| compound | symmetry | theory | result | lab value |
|---|---|---|---|---|
| CsSnCl3 | R3c | HSE06 | calculated smallest direct gap 3.46 eV | CsSnCl3 (cubic perovskite, Pm-3m): band gap 2.83 eV (powder, 300 K, UV-visible diffuse reflectance) |
| Na3ZrSbO6 | R-3c | r2SCAN | calculated smallest direct gap 3.42 eV | - |
| BaSbI | P2_1/m | HSE06+D3 | calculated smallest direct gap 0.36 eV; density ρ 5.95 g cm⁻³ | - |
| KCO2(NO3) | P1 | HSE06 | calculated smallest direct gap 5.58 eV | - |
| Mg2ScTaO6 | R3 | HSE06 | calculated smallest direct gap 5.82 eV | - |
| KSbF4 | P4/nmm | HSE06 | calculated smallest direct gap 1.45 eV | - |
| MnSbS2Br | C2/m | HSE06 | calculated smallest direct gap 2.42 eV | - |
| beta-Rh2O3 | - | HSE06 | calculated smallest direct gap 2.41 eV | band gap 1.2 eV (III) |